When Mn2 O9 Sr1 Ti2 (space group Pmmn) is calculated with PBE+U, the largest local spin magnetic moment μ_spin is 3.110 Bohr magnetons.

We ran PW91 on cubic perovskite LAO (-1.6% uniaxial strain along [111]) and found that its atomic volume is 11.0 Å³/atom. When unstrained LaAlO3 (Pm-3m) is measured, the volume is 11.11 Å³/atom (diffraction).

We ran DFT-LDA on gallium nitride (GaN) (space group P63/mmc) and found that its atomic volume is 15.3 Å³/atom. In the lab, GaN (P63mc) shows a volume of 11.52 Å³/atom (diffraction).

When GeSiO4 (space group P21) is calculated with PBE0, the theoretical minimum direct energy gap is 6.664 eV.

We ran SevenNet-0 (machine-learned potential) on ordered Mg0.625Zn0.375O (space group R3m) (+1% biaxial strain in the (0001) plane) and found that its energy difference ΔE with respect to the unstrained lattice is 2.020 meV per atom and its mean in-plane stress σ∥ (positive = tensile) is 3.225 GPa.

We ran GGA-PBE on Cu1 Gd1 La1 O4 (space group I4mm) (+1.5% biaxial strain in the (001) plane) and found that its net magnetization is 0.99 μB/atom.

When SnC (space group P63mc) (-1.6% uniaxial strain along [1-100]) is calculated with GGA-PBEsol, the energy difference ΔE with respect to the unstrained lattice is 3.156 meV per atom and the stress along the uniaxial loading direction (positive for tension) is -3.777 GPa.

We ran PBE0@PBE on ordered Hf0.5Zr0.5O2 (space group P21/m) and found that its theoretical minimum direct energy gap is 7.056 eV.

We ran GGA-PBEsol on alpha-Ga4GeO8 (space group C2/m) and found that its unit cell dimension a is 12.24 Å, its b lattice parameter is 3.016 Å, its lattice constant c is 9.414 Å, its ρ is 5.595 g/cc, its avg. NN distance rNN is 1.856 Å and its β (conventional cell) is 125.0 deg. Experimentally, Ga4GeO8 (C2/m) has a = 12.169, b = 3.005, c = 9.414 Å (diffraction, on the paper's own axes).

When ordered Cd0.5Hg0.5Te (space group P3m1) (+1.5% biaxial strain in the (0001) plane, other dimensions held) is calculated with GGA-PBEsol, the energy difference ΔE with respect to the unstrained lattice is 4.134 meV per atom and the mean in-plane stress σ∥ (positive = tensile) is 1.334 GPa.

When LaSi2TaO8 (space group I-4m2) is calculated with GGA-PBE, the G_Hill is 68.17 GPa, the E_Hill is 181.4 GPa, the elastic constant C11 is 321.6 GPa, the elastic constant C12 is 47.10 GPa and the elastic constant C13 is 120.0 GPa.

We ran HSE03 on ordered Sn0.25Ge0.25Si0.5O2 (space group Cmmm) (-0.8% biaxial strain in the (001) plane) and found that its theoretical VBM–CBM gap is 3.88 eV.